Computed values

Compound; Space group; Method; Remark; Energy of formation [eV/atom]; measured
β-trisilicon tetranitride; -; DFT (LDA); -; -1.5; formation enthalpy = -828 kJ/mol (powder, 298.15 K, fluorine combustion calorimetry)
cubic perovskite Cl3KPb; -; SCAN; -; -1.6; -
Ca7Ni4Sn13; P4/m; DFT (PBE); -; -0.5; -
Al2NbNi; I-4m2; DFT (PBEsol); -; -0.3; -
HfN2V; P-6; PET-OMat-S (machine-learned potential); -; -1.2; -
cadmium(II) bromide; P-3m1; DFT (r2SCAN); doubtful: it includes the strain energy of another functional's geometry; -1.2; CdBr2 (R-3m): formation enthalpy = -316 kJ/mol (298 K)
CoNb2O8Y; P2/c; PBE+U; -; -2.9; -
PdPt2Ni3Si6; P4mm; WC; doubtful: it includes the strain energy of another functional's geometry; -0.5; -
ErFe4Si2; Pnnm; DFT (PBE); -; -0.5; -
O9Pb3Ti2Zr; Pm; DFT (PBE); -; -2.4; -
COZr2; Imma; DFT (PBE); -; -1.8; -
K5VO4; Pmmn; PBE+U; -; -1.7; -